First-principles data

Within optB88-vdW, Ba2HFBr2 [#115] is found to have a lowest ω_opt(Γ) (< 0 if imaginary) of 74.06 cm-1.
Within vdW-DF3-opt2, BAl2PAs2 [#71] is found to have a N(E) within ~0.2 eV of EF of 0.396 states/eV per atom.
Within GGA-PBEsol, CsK2Br3 [#139] is found to have a V/N of 39.6 Å3/atom.
CoPdNi4 [#65] (+0.75% biaxial strain parallel to (001)) was studied in r²SCAN, where its V/N equals 11.4 Å3/atom.
Within HSE, ScRhAu2 [#123] (uniaxial [110] strain of +3%, laterally clamped) is found to have a lowest ω_opt(Γ) (< 0 if imaginary) of 88.78 cm-1.
Within GGA-PBEsol, ordered HgSe0.5S0.25Te0.25 [#6] is found to have a calculated density of 7.936 g cm⁻³, an average nearest-neighbour interatomic distance of 2.614 Å, a unit-cell parameter a of 7.137 Å, a lattice constant b of 4.352 Å, a lattice parameter c of 7.545 Å and a ∠(a, c) of the conventional cell of 90.01 deg.
Within optB88-vdW, YHI2 [#194] (remark: without LO-TO splitting) is found to have a highest Γ-point phonon frequency of 909 cm-1.
Cu2ZnSnS2Te2 [#42] (at p = 8 GPa) was studied in N12 (remark: without LO-TO splitting), where its highest Γ-point phonon frequency equals 339 cm-1.
Within r²SCAN+D3(BJ), rhombohedral selenium [#148] (at p = 6 GPa) is found to have a V/N of 22.1 Å3/atom. Experiment gives Se (R-3) at ambient pressure a volume of 27.51 Å³/atom (diffraction).
Within optB88-vdW, CdGaSbTe [#160] (+2.25% (0001) biaxial strain, out-of-plane dimension fixed) is found to have a calculated band gap Eg of 0.00 eV.
Within PBEsol+DMFT, L12 CrPd3 [Pm-3m] (-0.5% uniaxial strain along [001]) is found to have a largest paramagnetic-state d-shell local moment at long times of 4.282 Bohr magnetons and a maximum instantaneous local moment of a d shell of 4.379 Bohr magnetons.
SrAuZn2Ge [#107] (in the CaAuZn2Ge lattice) was studied in HSE, where its calculated band gap Eg equals 0.00 eV.
W2Co3Al [Cmmm] (-1.2% biaxial strain in the (001) plane) was studied in EAM (force field) (remark: doubtful: it relaxed to a cell whose proportions differ from the given one's by over 8%), where its lowest ω_opt(Γ) (< 0 if imaginary) equals 49.94 cm-1.
Within GGA-PBEsol, BaCd2AgSi [I4mm] is found to have a formation enthalpy of -0.29 eV per atom.
Within mBJ, SnSi2Ge2 [Cm] (at 0.5 GPa) is found to have a calculated band gap Eg of 0.78 eV.
α-ZrSi [Pnma] was studied in r²SCAN+rVV10, where its V/N equals 17.6 Å3/atom. As measured, it has a volume of 17.41 Å³/atom (diffraction).
B-type yttrium oxide was studied in GGA-PBEsol, where its lowest ω_opt(Γ) (< 0 if imaginary) equals 90.35 cm-1.
LaScIn2N4 [#12] was studied in DD-r²SCANH, where its calculated smallest direct gap equals 2.886 eV.
Within HSE, Cd2HgZnSTe3 [Amm2] is found to have a calculated band gap Eg of 0.61 eV.
KVCl6 [#148] was studied in BEEF-vdW, where its formation enthalpy equals -1.37 eV per atom.
ordered CaHf0.5Zr0.5As2 [#10] was studied in r²SCAN, where its N(E) within ~0.2 eV of EF equals 0.110 states/eV per atom.
TaSe2H [#160] was studied in r²SCAN+D3(BJ), where its calculated smallest direct gap equals 2.274 eV.
Li2SrSiO4 [I-42m] was studied in B3LYP, where its calculated band gap Eg equals 7.36 eV.
Within HSE, ordered In0.2Ga0.8P [#160] (uniaxially strained by +1% along [0001]) is found to have a calculated band gap Eg of 1.97 eV.
AgCu2PSe4 [#121] was studied in vdW-DF-cx, where its formation enthalpy equals 0.01 eV per atom.
RuCuNiAl3 [P3m1] was studied in HSE, where its calculated band gap Eg equals 0.00 eV.
Nb2Ru [P-3m1] was studied in PET-OMAD-S (machine-learned potential), where its lowest ω_opt(Γ) (< 0 if imaginary) equals 155.2 cm-1.
AlTiZnGa [Pmmm] was studied in r²SCAN, where its N(E) within ~0.2 eV of EF equals 0.276 states/eV per atom, its Fermi velocity averaged over the Fermi surface equals 6.839 10⁵ m/s, its isotropically averaged Drude plasma energy equals 5.184 eV and its ρ × λ (directional average) equals 14.57 10⁻¹⁶ Ω m².
Within HSE, tantalum hemicarbide (Ta2C) [#166] (in the Zr2C lattice) is found to have a calculated band gap Eg of 0.00 eV. In experiments on unstrained Ta2C (hexagonal L'3 type, P63/mmc), the band gap is 0 eV (a metal, no gap).
barium pyrovanadate (Ba2V2O7) [#12] was studied in vdW-DF2, where its formation enthalpy equals -3.16 eV per atom.
FrCdCl3 [#221] (strained +2.25% in shear between [110] and [001]) was studied in SG4, where its strain energy per atom equals 0.633 meV atom⁻¹ and its shear stress component equals 0.316 GPa.
Within MS-PBEl, HfVGe2 [#44] (remark: doubtful: the cell isn't fully relaxed) is found to have a calculated band gap Eg of 0.00 eV.